We ran PBE on NaBiSeTe (R3m, rhombohedral) and found that its unit-cell edge length a is 4.366 angstrom and its c-axis length is 22.21 angstrom. When Zn substituting for Hg (next to 3 S and 1 Te) in Hg3S2Te (P3m1) (1 in 12) is calculated with r2SCAN, the unit-cell edge length a is 4.302 angstrom, the c-axis length is 10.64 angstrom, the doped-site bond distance d_avg, averaged over the 4 nearest neighbours is 2.482 angstrom and the volume change per atom is -2.124 %. We ran PBE+D3(BJ) on NbW2MoS8 (P3m1, trigonal) and found that its unit-cell edge length a is 3.187 angstrom and its c-axis length is 24.04 angstrom. Experimentally, KCNS (Pbcm) has a = 6.66, b = 6.635, c = 7.58 Å (diffraction, on the paper's own axes) and a density of 1.88 g/cm³ (298 K). We ran r2SCAN on orthorhombic KCNS and found that its unit-cell edge length a is 6.700 angstrom, its length of lattice vector b is 6.663 angstrom, its c-axis length is 7.515 angstrom, its density ρ is 1.924 g/cm3, its mean nearest-neighbor separation is 1.737 angstrom and its minimum atomic pair distance r_min is 1.181 angstrom. We ran PBE on O substituting for N in HfWN2 (P-6m2) (1 in 18) and found that its unit-cell edge length a is 2.975 angstrom, its c-axis length is 5.731 angstrom, its doped-site bond distance d_avg, averaged over the 7 nearest neighbours is 2.353 angstrom and its volume change per atom is 0.299 %. When Se substituting for Br in K2BrI (P4/mmm) (1 in 8) is calculated with PBE, the unit-cell edge length a is 4.211 angstrom, the c-axis length is 8.276 angstrom, the doped-site bond distance d_avg, averaged over the 8 nearest neighbours is 3.576 angstrom and the volume change per atom is -0.092 %. We ran PBE+D3(BJ) on HfSeS (P3m1) and found that its unit-cell edge length a is 3.665 angstrom, its c-axis length is 11.96 angstrom, its density ρ is 6.911 g/cm3, its mean nearest-neighbor separation is 2.584 angstrom and its average layer-to-layer distance is 5.980 angstrom. When In replacing Zn (In_Zn) (site 2 of 2) in ordered Mg0.5Zn0.5O (C2/m, monoclinic) (1 of 6 replaced) is calculated with r2SCAN, the unit-cell edge length a is 15.82 angstrom, the length of lattice vector b is 3.046 angstrom, the c-axis length is 5.287 angstrom, the doped-site bond distance d_avg, averaged over the 6 nearest neighbours is 2.213 angstrom and the volume change per atom is 5.225 %. We ran r2SCAN on Hf replacing Zr (Hf_Zr) (next to 5 C and 1 N) in Zr2CN (P4/mmm, tetragonal) (8.33% Hf doping) and found that its unit-cell edge length a is 3.282 angstrom, its c-axis length is 13.97 angstrom, its doped-site bond distance d_avg, averaged over the 6 nearest neighbours is 2.320 angstrom and its volume change per atom is -0.451 %. When indium monotelluride (InTe) (P63/mmc, hexagonal) is calculated with r2SCAN+D3(BJ), the unit-cell edge length a is 4.313 angstrom and the c-axis length is 18.02 angstrom. We ran PBE on AgAl3 (P2/c, monoclinic) and found that its unit-cell edge length a is 5.026 angstrom, its length of lattice vector b is 5.740 angstrom, its c-axis length is 4.998 angstrom, its density ρ is 4.649 g/cm3, its mean nearest-neighbor separation is 2.836 angstrom and its β (conventional cell) is 110.7 deg. When Br replacing Te (Br_Te) (next to 3 W) in WVS2Te2 (P3m1, trigonal) (25% Br doping) is calculated with PBE+D3(BJ), the unit-cell edge length a is 3.293 angstrom, the c-axis length is 12.82 angstrom, the doped-site bond distance d_avg, averaged over the 3 nearest neighbours is 2.705 angstrom and the volume change per atom is -1.486 %. We ran PBE on Al replacing Ni (Al_Ni) in CoPt2NiSi4 (Pm, monoclinic) (1 of 4 replaced) and found that its unit-cell edge length a is 5.342 angstrom, its length of lattice vector b is 3.505 angstrom, its c-axis length is 5.930 angstrom, its doped-site bond distance d_avg, averaged over the 10 nearest neighbours is 2.617 angstrom and its volume change per atom is 1.618 %. When Si substituting for Sb in LiZnSb (F-43m) (1 in 8) is calculated with r2SCAN, the unit-cell edge length a is 6.278 angstrom, the doped-site bond distance d_avg, averaged over the 8 nearest neighbours is 2.563 angstrom and the volume change per atom is -3.055 %. When PdTiMoS6 (Cm, monoclinic) is calculated with PBE+D3(BJ), the unit-cell edge length a is 11.38 angstrom, the length of lattice vector b is 3.148 angstrom, the c-axis length is 9.624 angstrom, the density ρ is 4.659 g/cm3, the mean nearest-neighbor separation is 2.378 angstrom and the β (conventional cell) is 113.8 deg. When In3Al4P4As3 (Cm) is calculated with PBE, the unit-cell edge length a is 7.079 angstrom, the length of lattice vector b is 4.086 angstrom and the c-axis length is 23.59 angstrom. Experimentally, NbB2 (P6/mmm) has a = 3.09, c = 3.31 Å (C32). When AlB2-type niobium diboride is calculated with r2SCAN, the unit-cell edge length a is 3.101 angstrom and the c-axis length is 3.325 angstrom. When Zr replacing Ti (Zr_Ti) in TiW7 (P2/m, monoclinic) (1 of 4 replaced) is calculated with PBE, the unit-cell edge length a is 2.773 angstrom, the length of lattice vector b is 4.501 angstrom, the c-axis length is 10.45 angstrom, the doped-site bond distance d_avg, averaged over the 8 nearest neighbours is 2.800 angstrom and the volume change per atom is 0.924 %. When Hg replacing In (Hg_In) (6-fold site) in InGaO3 (Cm, monoclinic) (1 of 6 replaced) is calculated with PBEsol, the unit-cell edge length a is 12.44 angstrom, the length of lattice vector b is 3.257 angstrom, the c-axis length is 6.078 angstrom, the doped-site bond distance d_avg, averaged over the 6 nearest neighbours is 2.271 angstrom and the volume change per atom is 0.865 %. We ran rev-vdW-DF2 on SnSb2S2Te2 (R3m, rhombohedral) and found that its unit-cell edge length a is 4.161 angstrom and its c-axis length is 39.23 angstrom. We ran PBEsol on Hg replacing Cu (Hg_Cu) in chalcopyrite copper gallium disulfide (I-42d, tetragonal) (1 of 8 replaced) and found that its unit-cell edge length a is 5.345 angstrom, its c-axis length is 10.62 angstrom, its doped-site bond distance d_avg, averaged over the 4 nearest neighbours is 2.539 angstrom and its volume change per atom is 3.770 %. We ran PBEsol on ScVSi2 (Pmc21) and found that its unit-cell edge length a is 3.639 angstrom, its length of lattice vector b is 5.023 angstrom, its c-axis length is 6.536 angstrom, its density ρ is 4.227 g/cm3, its mean nearest-neighbor separation is 2.470 angstrom and its minimum atomic pair distance r_min is 2.371 angstrom. When Hg replacing Ga (Hg_Ga) in alpha-gallium trifluoride (1 of 8 replaced) is calculated with r2SCAN, the unit-cell edge length a is 4.950 angstrom, the c-axis length is 13.42 angstrom, the doped-site bond distance d_avg, averaged over the 6 nearest neighbours is 2.146 angstrom and the volume change per atom is 3.014 %. We ran r2SCAN on As replacing S (As_S) in sphalerite (zinc(II) sulfide) (1 of 16 replaced) and found that its unit-cell edge length a is 5.402 angstrom, its doped-site bond distance d_avg, averaged over the 4 nearest neighbours is 2.378 angstrom and its volume change per atom is 0.955 %. Experiment gives SnTe (Fm-3m) a = 6.313 Å (fcc, 298 K) and a density of 6.45 g/cm³ (298 K). We ran PBE on NaCl-type tin monotelluride and found that its unit-cell edge length a is 6.407 angstrom, its density ρ is 6.220 g/cm3, its mean nearest-neighbor separation is 3.204 angstrom and its mean interatomic distance between tin and its 6 nearest neighbouring atoms is 3.204 angstrom. We ran PBEsol on a (010) film of TiVS2 (~12 Å thick, indexed on the ordered crystal's axes) and found that its unit-cell edge length a is 3.256 angstrom, its length of lattice vector b is 5.884 angstrom, its mean nearest-neighbor separation is 2.320 angstrom and its thickness between the outermost atoms is 10.48 angstrom. We ran PBE on Sb replacing Ge (Sb_Ge) (next to 1 Pb and 3 Si) in PbSiGe2 (R3m, rhombohedral) (1 of 14 replaced) and found that its unit-cell edge length a is 4.270 angstrom, its c-axis length is 21.24 angstrom, its doped-site bond distance d_avg, averaged over the 4 nearest neighbours is 2.809 angstrom and its volume change per atom is 2.445 %. We ran PBEsol on AlBNP (Cm) and found that its unit-cell edge length a is 12.33 angstrom, its length of lattice vector b is 3.075 angstrom, its c-axis length is 5.071 angstrom, its density ρ is 2.905 g/cm3, its mean nearest-neighbor separation is 1.788 angstrom and its β (conventional cell) is 100.2 deg. When ordered In0.5Ga0.5P0.75Sb0.25 (Pm, monoclinic) is calculated with PBEsol, the unit-cell edge length a is 4.074 angstrom, the length of lattice vector b is 8.265 angstrom, the c-axis length is 5.852 angstrom, the density ρ is 4.919 g/cm3, the mean nearest-neighbor separation is 2.453 angstrom and the mean interatomic distance between antimony and its 4 nearest neighbouring atoms is 2.693 angstrom. We ran PBEsol on Ti substituting for Cr in Cr (Im-3m) (3.12% Ti) and found that its unit-cell edge length a is 2.824 angstrom, its doped-site bond distance d_avg, averaged over the 8 nearest neighbours is 2.491 angstrom and its volume change per atom is 0.962 %. We ran PBEsol on YAlN2 (P3m1) and found that its unit-cell edge length a is 3.459 angstrom, its c-axis length is 5.436 angstrom, its density ρ is 4.241 g/cm3, its mean nearest-neighbor separation is 1.977 angstrom and its minimum atomic pair distance r_min is 1.857 angstrom. We ran PBEsol on Mo3FeAl2 (P4mm, tetragonal) and found that its unit-cell edge length a is 3.092 angstrom, its c-axis length is 8.902 angstrom, its density ρ is 7.758 g/cm3, its mean nearest-neighbor separation is 2.593 angstrom and its mean interatomic distance between iron and its 14 nearest neighbouring atoms is 2.779 angstrom.